We ran HSE on SrZnAsH in P3m1 and found that its volume is 18.7 Å³/atom.
When rock-salt yttrium monoselenide is calculated with phonons alone in r2SCAN, at 300 K, the mean free path of electrons at 300 K in r2SCAN is 2.9 nm.
We ran r²SCAN on Ca2AuSb in Fm-3m and found that its volume is 26.3 Å³/atom.
When CuAl2AsSe2 in I-4m2 is calculated with HSE, the computed least direct gap is 1.83 eV, the density is 4.35 g/cm³ and the energy above competing phases is 14 meV/atom.
When tetragonal calcium tungsten oxide is calculated with r2SCAN+rVV10, the volume is 12.8 Å³/atom. In experiments on it, the volume is 13.04 Å³/atom (298 K, diffraction).
We ran r²SCAN on Ba8HfSn7O24 in R-3m and found that its density is 7.31 g/cm³, its energy above competing phases is 0 meV/atom and its cohesive energy is 5.46 eV/atom.
We ran r²SCAN on SrPd in Pm-3m, #221 and found that its formation energy is -0.53 eV/atom.
We ran r2SCAN with spin-orbit coupling on RbAgBi₃ in I4mm, #107 and found that its mean spin splitting at the Fermi level in r2SCAN is 267 meV.
When Hg4Tl2In in R-3m is calculated with r²SCAN, the formation energy is 0.04 eV/atom.
We ran GGA-PBEsol on ThAs (thorium monoarsenide) in Fm-3m, #225 and found that its resistivity at 300 K of a square wire 8 nm wide is 23.4 μΩ cm.
When NaHTeO₃ in P-1, #2 is calculated with HSE, the computed least direct gap is 5.27 eV, the computed band gap with spin-orbit coupling is 4.37 eV, the density is 3.55 g/cm³ and the energy above competing phases is 63 meV/atom.
We ran r2SCAN+rVV10 on RbBr3 in P2/m and found that its density is 3.36 g/cm³, its energy above competing phases is 64 meV/atom and its cohesive energy is 2.32 eV/atom.
When 3R-tantalum(IV) sulfide is calculated with r2SCAN+rVV10, the formation energy is -1.21 eV/atom. In the lab, TaS2 (hexagonal) shows a formation enthalpy of -1.223 eV/atom (298 K).
When NbAs₂ (niobium diarsenide) in C2/m, #12 is calculated with r²SCAN, the computed band gap is 0.00 eV. Measurements on it find a band gap of 0 eV (a metal, no gap).
When SnP₃ (tin triphosphide) in R-3m, #166 is calculated with PBEsol with the coupling to phonons, the Sommerfeld coefficient γ is 3.52 mJ/(mol K²).
We ran r²SCAN on Th2BeAlSi2 in Imm2 and found that its phonon-limited resistivity at 300 K is 20.0 μΩ cm.
We ran r²SCAN on PbP2O7 in P212121 and found that its density is 4.51 g/cm³, its energy above competing phases is 81 meV/atom and its cohesive energy is 4.84 eV/atom.
When PbSn5N8 in F-43m is calculated with r²SCAN, the electronic permittivity by r2SCAN is 8.40.
We ran r²SCAN on NaGa₂ in Imma, #74 and found that its net magnetic moment is 0.00 μB/atom.
We ran r²SCAN on pyrochlore Lu2Ge2O7 in Fd-3m and found that its net magnetic moment is 0.00 μB/atom.
When CaAs₂O₆ in P-31m, #162 is calculated with G₀W₀@r2SCAN, the least direct gap by G0W0 from r2SCAN is 6.98 eV and the excess of the least direct gap over the band gap by G0W0 from r2SCAN is 0.32 eV.
We ran r2SCAN, of the electrons alone, at long wavelengths on orthorhombic NaTaO3 in Pnma and found that its refractive index is 2.179 and its birefringence is 0.015.
When Sr₃Au₂ in R-3, #148 (wavelength: 633, thickness: 10) is calculated with PBEsol, for the best-conducting or the mean polarisation (remark: above a zero of ε1 at 3.64 eV that is too damped to count), the energy of the lowest plasmon for the best-conducting or the mean polarisation is 7.63 eV.
When Zn₄P₂Se in I-4m2, #119 is calculated with r²SCAN, the formation energy is -0.39 eV/atom.